crystal; symmetry; system; theory; remark; result; measured
cubic C1 Mg3 Te1; Pm-3m; biaxially strained by +1.2% in the (001) plane; DFT (PBEsol); -; lowest zone-center optical phonon frequency (negative if imaginary) 109.5 cm⁻¹; -
monoclinic Mg1 O3 Zn2; C2; -; PBE0@PBE; -; calculated minimum vertical band gap 3.971 eV; Mg1 O3 Zn2 (alloy, P63mc): band gap 3.99 eV (film, optical transmission)
orthorhombic I1 Tl1; Cmcm; -; DFT-LDA; -; volume per atom 35 A^3/atom; volume 38.86 Å³/atom (diffraction)
tetragonal Ba1 Hf2 O6 Sr1; P4/mmm; +0.5% uniaxial strain parallel to [001]; SCAN; doubtful; directionally averaged hole effective mass (harmonic mean) 1.265 m_e; -
tetragonal C2 Hf1 Ta1; P4/mmm; at a pressure of 5 GPa; DFT (PBEsol); -; calculated E_gap 0.0 eV; -
cubic Ag3 Ir1 N1; Pm-3m; -; r2SCAN meta-GGA; doubtful; net magnetization 0.1 Bohr magnetons per atom; -
tetragonal Co1 Ge1 Pt1 Si1; P4mm; -; DFT (PBEsol); -; formation energy from the elements -0.4 eV atom⁻¹; -
tetragonal Ga2 Pd2 Sm1; I4/mmm; -2.4% uniaxial strain parallel to [100]; MACE-MPA-0 (machine-learned potential); -; "strain energy 1.398 meV per atom; uniaxial stress σ (positive in tension) -0.919 GPa"; -
edgarbaileyite (Hg6Si2O7); -; (010) biaxial strain, ε_∥ = +2%, ε_⊥ = 0; MACE-MPA-0 (machine-learned potential); -; "strain energy 10.69 meV per atom; mean in-plane normal stress in the tension-positive convention 4.436 GPa"; -
orthorhombic Cl4 Li2 Mn1; Fmmm; (001) biaxial strain, ε_∥ = +3%, ε_⊥ = 0; DFT (PBE); -; net magnetization 0.0 Bohr magnetons per atom; -
orthorhombic Ge1 Si1 Sn1; Imm2; (100) biaxial strain, ε_∥ = +1.6%, ε_⊥ = 0; r2SCAN meta-GGA; -; "mean nearest-neighbour (NN) spacing 2.512 Å; smallest first-neighbour distance of tin 2.628 Å; distance from tin to the furthest atom in its first coordination sphere 2.779 Å"; -
trigonal Cd1 S2 Zn1; P3m1; biaxially strained by +4.5% in the (0001) plane; DFT (PBE); -; conduction-band effective mass 0.13 m_e; -